* hexagonal Ba3(BO3)As (space group P63/mmc, no. 194): DFT (r2SCAN) V/N 23.1 Å3/atom; vs measured: volume = 22.50 Å³/atom (diffraction)
* MoAlB MAB phase: DFT (PBEsol) V/N 11.5 Å3/atom; vs measured: volume = 11.61 Å³/atom (diffraction)
* tetragonal manganese nitride Mn4N3 (space group I4/mmm, no. 139): DFT (r2SCAN) net magnetization 0.11 μ_B/atom
* Cs3AsS4 (space group I-43m): hybrid DFT (HSE06) computed E_gap 3.37 eV
* cubic Co-Ga-Al compound Co2GaAl (space group Fm-3m, no. 225), (331)-oriented surface: DFT (r2SCAN) surface energy γ 2.22 J/m²
* monoclinic thorium nickel boride ThNi2B2 (space group C2/c, no. 15), without spin polarization: DFT (r2SCAN) computed E_gap 0.00 eV
* rhombohedral S (space group R-3, no. 148): diffusion Monte Carlo on cohesion (with LDA's fixed nodes) cohesive energy E_coh from diffusion quantum Monte Carlo 2.80 eV atom⁻¹; vs measured: S (Fddd): cohesive energy = 277 kJ/mol, or 2.871 eV per atom (enthalpy of atomisation)
* tetragonal manganese oxide Mn3O4 (space group I41/amd, no. 141): hybrid DFT (HSE06) computed minimum vertical gap between the valence and conduction bands 2.95 eV, ρ_calc 4.83 g/cc, formation energy with respect to competing phases -70 meV atom⁻¹; vs measured: density = 4.84 g/cm³ (tetragonal, 298 K)
* monoclinic SrAlSiN3 (space group P21, no. 4): diffusion Monte Carlo on cohesion (with LDA's fixed nodes, against r2SCAN) DMC correction to E_coh -0.02 eV atom⁻¹
* Fe13Co2 (space group C2/m), (31-3) surface: DFT (r2SCAN) vacuum work function 4.91 eV
* monoclinic Mg-Pt-Sn compound Mg8Pt2Sn (space group C2/m, no. 12): DFT (r2SCAN) ρ_calc 5.30 g/cc, formation energy with respect to competing phases 40 meV atom⁻¹, cohesive energy Ec 3.05 eV atom⁻¹, N(EF) 0.32 per eV per atom
* orthorhombic Hf3O3N2 (space group Cmcm, no. 63): hybrid DFT (HSE06) computed minimum vertical gap between the valence and conduction bands 4.74 eV, ρ_calc 9.08 g/cc, formation energy with respect to competing phases 24 meV atom⁻¹
* Gd2Fe2I (space group P63/mmc): DFT (PBEsol) incompressibility 67 GPa
* monoclinic nickel manganese telluride Ni2MnTe3 (space group P21/m, no. 11): DFT (r2SCAN) modulus of rigidity (G) 12 GPa, elastic modulus (E) 30 GPa
* hexagonal GeSb4Te7 (space group P-3m1), (0001) surface: r2SCAN+rVV10 surface energy γ 0.16 J/m²
* orthorhombic ruthenium aluminum germanide Ru4Al3Ge (space group Pmmm, no. 47): DFT (r2SCAN) V/N 13.3 Å3/atom
* monoclinic gallium niobium oxide Ga4NbO8 (space group C2/m, no. 12): DFT (r2SCAN) modulus of rigidity (G) 74 GPa, elastic modulus (E) 192 GPa
* trirutile Ta2VO6: DFT (r2SCAN) ρ_calc 8.14 g/cc, formation energy with respect to competing phases -47 meV atom⁻¹, cohesive energy Ec 7.12 eV atom⁻¹
* CuAl2AsSe2 (space group I-4m2): DFT (r2SCAN) V/N 22.0 Å3/atom
* orthorhombic lithium platinum hydride LiPtH3 (space group Cmcm, no. 63): DFT (r2SCAN) incompressibility 25 GPa
* Mn2Pd5Zn (space group Pbam), (201) surface: DFT (r2SCAN) surface energy γ 1.53 J/m²
* orthorhombic SiSe (space group Cmc21, no. 36): rev-vdW-DF2 heat of formation -0.26 eV atom⁻¹
* AuBe5-type ZrNi5 (space group F-43m, no. 216): DFT (r2SCAN) largest local moment 0.70 μB, magnetization 0.25 T, abs(P(EF)) 61 %, E(lowest non-FM order) − E(FM) 63 meV per magnetic atom
* full-Heusler Co2FeAl: DFT (r2SCAN) modulus of rigidity (G) 120 GPa, elastic modulus (E) 302 GPa